| Compound | Space group | Case | experiment | Theory | Mean atomic volume [A^3/atom] |
|---|---|---|---|---|---|
| MgHg4S2Se3 | Imm2 | - | - | DFT-r2SCAN | 28 |
| AgNb2Pd3 | No. 99 | - | - | rMS-RPBEl | 16 |
| InSb4Te7 | P-3m1 | +1.6% biaxial strain in the (0001) plane | - | r²SCAN+D3(BJ) | 32 |
| CeCuPb | No. 194 | - | - | DFT-HSE06 | 25 |
| AlGaN2 | R-3m | - | - | r²SCAN-L | 9 |
| chalcopyrite-type zinc germanium diphosphide | - | - | volume 20.05 Å³/atom (diffraction) | vdW-DF2 | 23 |
| Au3CoNi4 | No. 65 | - | - | DFT (LDA) | 13 |
| Co2Ga2La | No. 129 | - | - | DFT-HSE06 | 17 |
| Co2GeMg | No. 123 | - | - | mBEEF | 12 |
| NbNiSi | No. 129 | - | - | DFT-PBEsol | 13 |
| BrCe2ClSe2 | No. 115 | - | - | PET-OMat-S (machine-learned potential) | 26 |
| ordered CdS0.25Te0.75 | No. 160 | - | - | DFT-r2SCAN | 33 |
| MgPb3S4 | No. 65 | - | - | MACE-MPA-0 (machine-learned potential) | 25 |
| foordite (Nb2O6Sn) | - | - | volume 12.87 Å³/atom (diffraction) | MACE-MPA-0 (machine-learned potential) | 14 |
| HfO4Pb2 | No. 139 | at a pressure of 12 GPa | - | DFT-r2SCAN | 14 |
| AlNi2Ta | No. 123 | - | - | SevenNet-l3i5 (machine-learned potential) | 13 |
| CrN6NbW4 | No. 187 | ferromagnetic | - | DFT-PBEsol | 10 |
| KSmSe2 | R-3m | -2% uniaxial strain along [11-20] | - | PET-OMat-S (machine-learned potential) | 31 |
| pyrite-type plumbic oxide | No. 205 | (001) biaxial strain, ε = -0.5% | unstrained PbO2 (P42/mnm): volume 13.87 Å³/atom (diffraction) | DFT-r2SCAN | 13 |
| Fe2Ge2Y | No. 139 | (001) biaxial strain, ε = +0.75% | - | DFT-PBEsol | 16 |
| AgIn4Ta5 | No. 123 | - | - | PET-OMAD-S (machine-learned potential) | 18 |
| CoCuW | No. 107 | - | - | PET-OMat-S (machine-learned potential) | 13 |
| Co6TaW | No. 107 | - | - | DFT-PBEsol | 11 |
| Cu2PbS2Te | No. 44 | at a pressure of 0.5 GPa | - | DFT-PBEsol | 23 |